Computed values

Y<sub>2</sub>Se<sub>3</sub> (P-3m1) (sheared by +1.5% between the [1-100] and [0001] axes) was studied in DFT-LDA, where its calculated lowest direct band-gap energy E<sub>dir</sub> equals 1.426 eV.
Within r2SCAN meta-GGA, zincblende MgSe is found to have a calculated bandgap energy of 3.34 eV. In experiments on it, the band gap is 4.05 eV (zinc blende, 300 K).
SrAuGe<sub>2</sub> (Cmcm) (+1% (001) biaxial strain) was studied in r2SCAN meta-GGA, where its DOS near E<sub>F</sub> (about ±0.2 eV) equals 0.342 states/eV per atom, its elastic strain energy equals 0.518 meV atom⁻¹ and its mean biaxial stress (tension positive) equals 0.516 GPa.
Within SevenNet-0+D3(BJ) (machine-learned potential), SrRhO<sub>6</sub>Cl (P312) is found to have a lowest Γ-point phonon frequency excluding acoustic modes (imaginary reported as negative) of -155.9 cm^-1.
Pt3Ge (I4/mcm) (at 3 GPa) was studied in DFT (PBEsol) (remark: doubtful: the average over energy may be far from the value at the Fermi level itself, and can even change the other way), where its DOS near E<sub>F</sub> (about ±0.2 eV) equals 0.245 states/eV per atom.
BeZn<sub>3</sub>Se<sub>4</sub> (P-43m) (-1.5% uniaxial deformation along [001]) was studied in HSE06 hybrid DFT, where its electron effective mass equals 0.16 m₀.
PdInCl<sub>6</sub> (P-1) was studied in PET-OMAD-S (machine-learned potential), where its arithmetic mean of the Voigt and Reuss shear moduli equals 15.90 GPa, its isotropic Young's modulus in the Voigt–Reuss–Hill (VRH) scheme equals 40.19 GPa, its Poisson's ratio (Hill) equals 0.264, its polycrystalline longitudinal sound velocity equals 3.525 km/s, its polycrystalline shear wave velocity equals 1.997 km/s and its Debye temperature derived from elastic moduli equals 233.9 K.
La<sub>2</sub>IrO<sub>5</sub> (I4/m) (pressure: 5 GPa) was studied in DFT (PBEsol), where its V/N equals 13.9 Å^3/atom.
Within HSE06 hybrid DFT, TiCo (Pnma) is found to have a DOS near E<sub>F</sub> (about ±0.2 eV) of 0.334 states/eV per atom.
Within MS2, CrMn2 (Fd-3m) (on the lattice of WMn2) (remark: doubtful) is found to have a DOS near E<sub>F</sub> (about ±0.2 eV) of 0.506 states/eV per atom, a spin polarization near E<sub>F</sub> of 16.43 % and a maximum site-projected spin moment of 2.831 μ_B.
Ti3Fe2Pd (P4/mmm) was studied in MACE-MPA-0 (machine-learned potential) (remark: without LO-TO splitting), where its highest phonon wavenumber at q = 0 (without LO–TO splitting) equals 299 cm^-1.
Within HSE06 hybrid DFT, SrLaPd<sub>2</sub>As<sub>2</sub> (Imm2) (remark: doubtful: it includes the strain energy of another functional's geometry) is found to have a formation energy per atom of -1.31 eV per atom.
Within DFT-LDA, Ta3Au (Cmmm) (at 8 GPa) is found to have a DOS near E<sub>F</sub> (about ±0.2 eV) of 0.687 states/eV per atom and an average electron speed at the Fermi level of 4.475 10⁵ m/s.
Ba<sub>3</sub>Be<sub>3</sub>As<sub>2</sub>PH<sub>3</sub> (R3) was studied in TASK, where its calculated bandgap energy equals 2.39 eV.
Within HSE06 hybrid DFT, Nb<sub>4</sub>Pt<sub>3</sub>Rh (Pmmm) is found to have a calculated bandgap energy of 0.00 eV.
PrMo<sub>2</sub>Si<sub>2</sub>C (P4/mmm) (-0.75% (001) biaxial strain) was studied in vdW-DF3-opt1, where its DOS near E<sub>F</sub> (about ±0.2 eV) equals 0.521 states/eV per atom, its elastic strain energy equals 2.550 meV atom⁻¹ and its mean biaxial stress (tension positive) equals -3.372 GPa.
Within r2SCAN+D3(BJ), orthorhombic SiSe<sub>2</sub> (Ibam) is found to have a V/N of 28.0 Å^3/atom. Experiment gives it a volume of 28.28 Å³/atom (diffraction).
WMoSi<sub>3</sub>C<sub>5</sub> (R3m) (-3% (0001) biaxial strain) was studied in MACE-MPA-0 (machine-learned potential), where its V/N equals 10.9 Å^3/atom.
Within DFT (PBEsol), Y<sub>7</sub>In<sub>2</sub>Se<sub>3</sub> (C2/m) (+3% (001) biaxial strain) is found to have an elastic strain energy of 11.22 meV atom⁻¹ and a mean biaxial stress (tension positive) of 2.210 GPa.
Within r2SCAN+D3(BJ), C5H3ClN2O2 (P1) (at 4 GPa) is found to have a maximum first-shell N–neighbour separation r<sub>max</sub> of 1.326 Å and a volume change of -15.12 %.
Within HSEsol, chalcopyrite ZnSnAs<sub>2</sub> (+0.75% (001) biaxial strain) is found to have a calculated lowest direct band-gap energy E<sub>dir</sub> of 0.507 eV. When unstrained ZnSnAs2 (I-42d) is measured, the band gap is 0.7 eV (polycrystal, thermal gap from Arrhenius slope of high-temperature conductivity).
NbRuCu4 (F-43m) was studied in MS1, where its DOS near E<sub>F</sub> (about ±0.2 eV) equals 0.546 states/eV per atom.
In4SnSe8 (R3m) (-1.5% uniaxial strain along [1-100]) was studied in r2SCAN meta-GGA, where its average transverse strain equals 0.572 %.
Within HSE06 hybrid DFT, La2NiO4 (Cmce) is found to have a calculated bandgap energy of 2.18 eV. Experimentally, it has a band gap of 4.0 eV (charge-transfer gap from optical and X-ray absorption spectra).